| Formula | Symmetry | Case | Theory | Remark | Heat of formation [eV per atom] | experimental value |
|---|---|---|---|---|---|---|
| cubic SrSn<sub>3</sub> | Pm-3m | - | SCAN | doubtful: it includes the strain energy of another functional's geometry | -0.41 | - |
| α-MgCl<sub>2</sub> | R-3m | - | DFT (LDA) | - | -2.01 | formation enthalpy = -641.3 kJ/mol (hexagonal, 298 K) |
| HfTa2ZrNbC5 | Imm2 | - | MACE-MPA-0 (machine-learned potential) | - | -0.78 | - |
| Si2CGe | R3m | - | PET-OMat-S (machine-learned potential) | - | 0.36 | - |
| 3R-NbSe2 | R3m | sheet, 1 layer | DFT-PBEsol | doubtful: it includes the strain energy of another functional's geometry | -0.86 | - |
| orthorhombic TiSnO<sub>4</sub> | Cmmm | - | DFT-r2SCAN | doubtful: it includes the strain energy of another functional's geometry | -2.63 | - |
| hexagonal NbGe<sub>2</sub> | P6<sub>2</sub>22 | - | SCAN | doubtful: it includes the strain energy of another functional's geometry | -0.40 | formation enthalpy = -87.1 kJ/mol, or -0.301 eV/atom (hexagonal, 298 K, derived from disproportionation temperature and thermodynamic data) |
| cubic NaBaIn<sub>3</sub>P<sub>4</sub> | P-43m | - | DFT (LDA) | doubtful: it includes the strain energy of another functional's geometry | -0.19 | - |
| monoclinic Ga<sub>6</sub>Sb<sub>4</sub>AsP | Cm | - | PET-MAD-S 1.6 (machine-learned potential) | - | -0.29 | - |
| Sc2TaNbO8 | Immm | - | DFT (LDA) | - | -3.54 | - |
| Pb4HfTiSn2O12 | I4mm | - | DFT-PBEsol | - | -2.01 | - |
| rhombohedral Al<sub>3</sub>InS<sub>6</sub> | R3 | - | DFT-PBEsol | - | -0.97 | - |
| MgSn3O4 | Amm2 | - | DFT-r2SCAN | doubtful: it includes the strain energy of another functional's geometry | -1.66 | - |
| hexagonal LiMg<sub>7</sub> | P-6m2 | - | MACE-MPA-0 (machine-learned potential) | - | -0.01 | - |
| triclinic Sn<sub>3</sub>Si<sub>3</sub>Ge<sub>2</sub> | P1 | - | DFT (LDA) | doubtful: it includes the strain energy of another functional's geometry | 0.22 | - |
| C54 TiGe2 | Fddd | - | DFT-PBE | doubtful: it includes the strain energy of another functional's geometry | -0.41 | - |
| zinc blende BP | F-43m | - | DFT-PBE | doubtful: it includes the strain energy of another functional's geometry | -0.42 | formation enthalpy = -115 kJ/mol (give or take 0.024, from β-rhombohedral boron and white phosphorus, at 298 K, by fluorine combustion calorimetry) |
| orthorhombic WMoTe<sub>4</sub> | Pmn2<sub>1</sub> | 2D sheet, 1 monolayer | DFT (LDA) | doubtful: it includes the strain energy of another functional's geometry | -0.05 | - |
| Sn2SeTe | P21/m | - | optB86b-vdW | doubtful: it includes the strain energy of another functional's geometry | -0.38 | - |
| orthorhombic RuPt | Pmn2<sub>1</sub> | - | DFT-r2SCAN | - | 0.05 | - |
| YSc6N7 | C2/m | - | DFT-r2SCAN | - | -2.16 | - |
| orthorhombic TiNiGe | Pnma | - | DFT (LDA) | - | -0.77 | - |
| rock salt LaSe | Fm-3m | - | PBE+D4 | doubtful: it includes the strain energy of another functional's geometry | -2.01 | formation enthalpy = -398.5 kJ/mol (298 K) |
| HfSnS2Se2 | Pm | sheet, 1 layer | optB88-vdW | doubtful: it includes the strain energy of another functional's geometry | -0.85 | - |
| Cr23C6-type Ni<sub>23</sub>B<sub>6</sub> | - | - | optB88-vdW | doubtful: it includes the strain energy of another functional's geometry | -0.20 | - |
| InGaP2 | P3m1 | - | DFT-r2SCAN | - | -0.40 | - |
| monoclinic In<sub>6</sub>AsSb<sub>5</sub> | Cm | - | DFT-PBEsol | doubtful: it includes the strain energy of another functional's geometry | -0.09 | - |
| AgO4I | I-42m | - | RPBE | doubtful: it includes the strain energy of another functional's geometry | 0.28 | - |
| trigonal In<sub>3</sub>GaTeSe<sub>3</sub> | P3m1 | - | r2SCAN+D3(BJ) | - | -0.57 | - |
| rhombohedral Ga<sub>2</sub>LuAlO<sub>6</sub> | R3 | - | MACE-MPA-0 (machine-learned potential) | - | -2.69 | - |
| alpha-MoSi2 | I4/mmm | - | PET-OMat-S (machine-learned potential) | - | -0.49 | formation enthalpy = -134 kJ/mol (298 K) |
| PbSiAs2 | R3m | - | DFT (LDA) | doubtful: it includes the strain energy of another functional's geometry | 0.14 | - |